Formula  Space group  Functional  Computed band gap Eg [eV]  observed
ordered Mg₀.₂₅Zn₀.₇₅O  I4̄2m, No. 121  HSE06 hybrid DFT  3.10  Mg0.25Zn0.75O (alloy, wurtzite, P63mc): band gap 3.8 eV (film, 300 K, optical absorption)